Computed values

BLYP predicts that Cs2MgI4 (I4/mmm, No. 139) has a second-order elastic constant C33 of 16.40 GPa, a second-order elastic constant C44 of 2.95 GPa, a Poisson's ratio (Voigt–Reuss–Hill average) of 0.292, a longitudinal wave speed cL in a polycrystal of 1.953 km s⁻¹, a polycrystalline shear wave velocity of 1.058 km s⁻¹ and a Debye temperature from elastic constants of 94.07 K.

DFT-PBEsol predicts that ZrTi2AlIn2 (I4/mmm, No. 139) has a second-order elastic constant C33 of 157.6 GPa, a second-order elastic constant C44 of 88.80 GPa, a Poisson's ratio (Voigt–Reuss–Hill average) of 0.272, a longitudinal wave speed cL in a polycrystal of 5.338 km s⁻¹, a polycrystalline shear wave velocity of 2.989 km s⁻¹ and a Debye temperature from elastic constants of 374.4 K.

DFT-PBEsol predicts that SrSn4 (I4/mmm, No. 139) has a second-order elastic constant C33 of 60.80 GPa, a second-order elastic constant C44 of 5.80 GPa, a Poisson's ratio (Voigt–Reuss–Hill average) of 0.430, a longitudinal wave speed cL in a polycrystal of 2.914 km s⁻¹, a polycrystalline shear wave velocity of 1.024 km s⁻¹ and a Debye temperature from elastic constants of 110.5 K. When SrSn4 (Cmcm) is measured, the Debye temperature is 170 K (roughly, from the low-temperature heat capacity, on a single crystal).

DFT-PBEsol predicts that Ta4GeSi (I422, No. 97) has a second-order elastic constant C33 of 321.5 GPa, a second-order elastic constant C44 of 129.1 GPa, a direction-averaged Drude plasma frequency of 3.397 eV, an intraband plasma energy for polarisation parallel to the basal plane of 3.155 eV, a ħω_p,c of 3.836 eV and a bulk resistivity × MFP, directional mean of 17.08 10⁻¹⁶ Ω m².

DFT-PBEsol predicts that La2RhPd (P4/mmm) has a second-order elastic constant C33 of 120.9 GPa, a second-order elastic constant C44 of 10.55 GPa, a direction-averaged Drude plasma frequency of 4.716 eV, an intraband plasma energy for polarisation parallel to the basal plane of 4.848 eV, a ħω_p,c of 4.440 eV and a bulk resistivity × MFP, directional mean of 12.89 10⁻¹⁶ Ω m².

DFT-PBEsol gives Zr4SnPN2 (P-6m2, No. 187) a second-order elastic constant C33 of 304.1 GPa, a second-order elastic constant C44 of 122.3 GPa, a Poisson's ratio (Voigt–Reuss–Hill average) of 0.261, a longitudinal wave speed cL in a polycrystal of 6.491 km s⁻¹, a polycrystalline shear wave velocity of 3.692 km s⁻¹ and a Debye temperature from elastic constants of 486.3 K.

rVV10 predicts that Ag2ZrCl6 (R-3, No. 148) has a second-order elastic constant C33 of 34.49 GPa, a second-order elastic constant C44 of 6.44 GPa, a Poisson's ratio (Voigt–Reuss–Hill average) of 0.375, a longitudinal wave speed cL in a polycrystal of 2.889 km s⁻¹, a polycrystalline shear wave velocity of 1.290 km s⁻¹ and a Debye temperature from elastic constants of 148.7 K.

DFT-HSE06 gives Ru2CuAl9 (P-3m1, No. 164) a second-order elastic constant C33 of 215.2 GPa, a second-order elastic constant C44 of 63.85 GPa, a Poisson's ratio (Voigt–Reuss–Hill average) of 0.287, a longitudinal wave speed cL in a polycrystal of 6.865 km s⁻¹, a polycrystalline shear wave velocity of 3.753 km s⁻¹ and a Debye temperature from elastic constants of 513.1 K.

DFT-HSE06 predicts that LuOs2Al2B (P4/mmm, No. 123) has a second-order elastic constant C33 of 299.3 GPa, a second-order elastic constant C44 of 65.75 GPa, a Poisson's ratio (Voigt–Reuss–Hill average) of 0.251, a longitudinal wave speed cL in a polycrystal of 5.359 km s⁻¹, a polycrystalline shear wave velocity of 3.088 km s⁻¹ and a Debye temperature from elastic constants of 408.7 K.

DFT-PBEsol predicts that TaV5W2 (I4/mmm) has a second-order elastic constant C33 of 337.7 GPa, a second-order elastic constant C44 of 40.30 GPa, a Poisson's ratio (Voigt–Reuss–Hill average) of 0.388, a longitudinal wave speed cL in a polycrystal of 5.063 km s⁻¹, a polycrystalline shear wave velocity of 2.165 km s⁻¹ and a Debye temperature from elastic constants of 300.9 K.

DFT-PBEsol gives Hf3MoN4 (I4/mmm, No. 139) a second-order elastic constant C33 of 685.9 GPa, a second-order elastic constant C44 of 84.88 GPa, a Poisson's ratio (Voigt–Reuss–Hill average) of 0.300, a longitudinal wave speed cL in a polycrystal of 6.082 km s⁻¹, a polycrystalline shear wave velocity of 3.249 km s⁻¹ and a Debye temperature from elastic constants of 485.1 K.

DFT-HSE06 gives ScNb2Mg (P4/mmm, No. 123) a second-order elastic constant C33 of 148.3 GPa, a second-order elastic constant C44 of 78.35 GPa and a Poisson's ratio (Voigt–Reuss–Hill average) of 0.300.